We ran linear response in PBEsol on CuLi2Ge in F-43m and found that its electron-phonon coupling λ is 0.33.
When ThSn2 in Cmcm is calculated with linear response in PBEsol, the electron-phonon coupling λ is 0.22.
When CdCu2Zr in Fm-3m is calculated with linear response in r²SCAN, the electron-phonon coupling λ is 0.25.
We ran linear response in PBEsol on Ti2AlSb3 in P-4m2 and found that its electron-phonon coupling λ is 0.30.
We ran linear response in r²SCAN on PdLi2As2 in I41/amd and found that its electron-phonon coupling λ is 0.63.
We ran linear response in PBEsol on ThLa3 in P4/mmm and found that its electron-phonon coupling λ is 1.84.
When Pd5Th in Cmmm is calculated with linear response in PBEsol, the electron-phonon coupling λ is 0.12.
We ran linear response in r²SCAN on RuTc2C in P-3m1 and found that its electron-phonon coupling λ is 0.51.
When TiTc3 in Fm-3m is calculated with linear response in PBEsol, the electron-phonon coupling λ is 1.00.
When AcCaSb in I4/mmm is calculated with linear response in PBEsol, the electron-phonon coupling λ is 0.27.
When NbS in P-6m2 is calculated with linear response in PBEsol, the electron-phonon coupling λ is 0.56.
When ThSb2 in P4/nmm is calculated with linear response in PBEsol, the electron-phonon coupling λ is 0.27.
We ran linear response in PBEsol on half-Heusler RuHfSb and found that its electron-phonon coupling λ is 0.60.
We ran linear response in PBEsol on Sc2InC in R-3m and found that its electron-phonon coupling λ is 0.28.
We ran linear response in PBEsol on Ti3TaIn2C2 in P3m1 and found that its electron-phonon coupling λ is 0.19.
We ran linear response in PBEsol on Ga3Zr4Ge in Pmm2 and found that its electron-phonon coupling λ is 0.26.
When B2 IrSc in Pm-3m is calculated with linear response in PBEsol, the electron-phonon coupling λ is 0.04.
When Ti2Pd2Al in I4/mmm is calculated with linear response in PBEsol, the electron-phonon coupling λ is 0.40.
We ran linear response in PBEsol on LiCu2P2 in I4/mmm and found that its electron-phonon coupling λ is 0.21.
We ran linear response in PBEsol on HfIrSi in Pnma and found that its electron-phonon coupling λ is 0.70. Measurements on HfIrSi (Pnma) find an electron–phonon coupling constant of 0.5685 (orthorhombic Co2Si-type, ceramic, by McMillan's formula, McMillan relation with measured Tc and Debye temperature).
When CaSb2 in P21/m is calculated with linear response in PBEsol, the electron-phonon coupling λ is 0.51. Experiment gives it an electron–phonon coupling constant of 0.458 (monoclinic, single crystal, by McMillan's formula, specific heat and Tc).
When NbOs3 in Pm-3m is calculated with linear response in PBEsol, the electron-phonon coupling λ is 0.87.
We ran linear response in PBEsol on CdAuSb in F-43m and found that its electron-phonon coupling λ is 0.42.
We ran linear response in PBEsol on In2PtBa in Cmcm and found that its electron-phonon coupling λ is 0.34.